A15-type V3Ge, Pd_Ge defect, 1 out of 8; optPBE-vdW; density of states within about 0.4 eV of the Fermi level: 1.193 states/eV per atom
orthorhombic SrCu2O3 (Cmmm), Sb_Cu defect, 1 out of 12; GGA-PBEsol; density of states within about 0.4 eV of the Fermi level: 0.295 states/eV per atom
tetragonal LaCo2BP (I4mm), P_B^{×} defect, simulation box of 25 atoms; r²SCAN-L; density of states within about 0.4 eV of the Fermi level: 0.678 states/eV per atom
VPt3S2Se6, 2D sheet; HSE; calculated widest gap near the Fermi level: 1.100 eV; calculated gap between filled and empty levels: 1.100 eV; largest spin moment on one atom: 1.260 μB
tetragonal La4YSe5 (I4/mmm); r²SCAN+rVV10; energy of formation: -2.22 eV/atom
Hf3Zr3NbN7 (Cm), Cl substituting for N (site 5 of 7), 1 in 21; r²SCAN (remark: doubtful: the cell may not be fully relaxed); density of states within about 0.4 eV of the Fermi level: 0.338 states/eV per atom
YSeO3F (P21/c), H substituting for O (3-fold site), 1 in 12; SevenNet-l3i5 (machine-learned potential); substitution energy: 2.96 eV
triclinic H3CdSBr3 (P1); HSE06+D3(BJ); calculated band gap: 3.64 eV
orthorhombic Mg5AgZn2 (Fmmm), V_Mg^{×} defect (14-fold site), 32-atom supercell, elemental reference states; LDA (remark: doubtful: it includes the strain energy of another functional's geometry); defect formation energy: 1.75 eV
gahnite (ZnAl2O4), Se_Zn defect, 1 out of 4; r²SCAN; substitution energy: 6.29 eV
tetragonal ordered Si0.5Ge0.1Sn0.4 (I-4m2), Al_Si defect (site 3 of 3), 1 out of 15; r²SCAN; substitution energy: 0.15 eV
CaHgBr2 (R-3m), (11-20) surface, 6.2 Å film; r²SCAN; electron affinity: 1.97 eV
cubic MgCu2In (Fm-3m), (110) face, 11.1-Å-thick slab; r²SCAN+SOC (remark: doubtful: it includes the strain energy of another functional's geometry); surface energy: 0.96 J/m2
tetragonal ordered In0.25Ga0.25Al0.5N (I-42m), V_Al^{×} defect, 32-atom supercell, elemental reference states; HSE (remark: doubtful: it includes the strain energy of another functional's geometry); defect formation energy: 9.92 eV
tetragonal CaAu4Cd2 (I4/mmm), (100) face, 10.6-Å-thick slab; HSE (remark: doubtful); density of states within about 0.2 eV of the Fermi level: 0.333 states/eV per atom
cubic CaYAuAg (F-43m); vdW-DF-C09 (remark: doubtful: it includes the strain energy of another functional's geometry); energy of formation: -0.60 eV/atom
tetragonal TaNi4P2 (P42/mnm), (001) face, 7.0-Å-thick slab; MACE-MPA-0 (machine-learned potential); surface energy: 1.88 J/m2
orthorhombic TaSi2C3 (Cmc21), (110) face, 4.9-Å-thick slab; GGA-PBEsol; surface energy: 2.44 J/m2
HfTi2Se, (110) slab, ≈10-Å-thick layer with the outermost Ti substituted by Mo, indices in the ordered crystal's lattice basis; HISS (remark: doubtful: this k-mesh is coarse for a metal); work function: 3.37 eV
trigonal Ti2HfCN2 (P-3m1); PET-OMAD-S (machine-learned potential); bulk modulus: 249 GPa
monoclinic MgCdZn4O6 (C2/m), (100) face, 13.0-Å-thick slab; GGA-PBEsol; electron affinity: 4.77 eV
tetragonal TiNH (P4/nmm); HSE; calculated band gap: 0.00 eV
Ti2Ta4Nb (P-1); vdW-DF3-opt2; density of states within about 0.2 eV of the Fermi level: 1.447 states/eV per atom
tetragonal RuSn2 (I4/mcm); r²SCAN; lattice constant a: 6.385 Å; lattice constant c: 5.780 Å; vs experiment: a = 6.389, c = 5.693 Å (diffraction)
triclinic RaI3Br (P1); GGA-PBEsol; volume: 42.4 Å³/atom
rhombohedral KCrSeTe (R3m), V_Te^{×} defect, simulation box of 28 atoms; LDA; net spin moment of the cell: 23 μB; largest spin moment on one atom: 3.874 μB
Cu2ZrSSeTe (P-1), neutral Se-on-Cu antisite (next to 1 Cu, 2 S, 2 Se and 2 Zr), 24-atom cell; HSE; calculated widest gap near the Fermi level: 0.911 eV; calculated gap between filled and empty levels: 0.000 eV
CuGaSn3O8 (Cm); OFR2; density of states within about 0.4 eV of the Fermi level: 0.377 states/eV per atom
hexagonal LaAlGe (P-6m2), V_La^{×} defect, 24-atom supercell, elemental reference states; rev-vdW-DF2; defect formation energy: 3.67 eV
orthorhombic ordered In0.5Al0.5P0.25Sb0.5As0.25 (Cmm2); MACE-MPA-0 (machine-learned potential); energy of formation: -0.23 eV/atom
orthorhombic ScNiCu (Cmcm), (100) face, 7.9-Å-thick slab; r²SCAN; density of states within about 0.2 eV of the Fermi level: 0.651 states/eV per atom
monoclinic Cu2CdSnSTe3 (Cm), Cl_Te defect (site 2 of 2), 1 out of 12; GGA-PBEsol; density of states within about 0.4 eV of the Fermi level: 0.307 states/eV per atom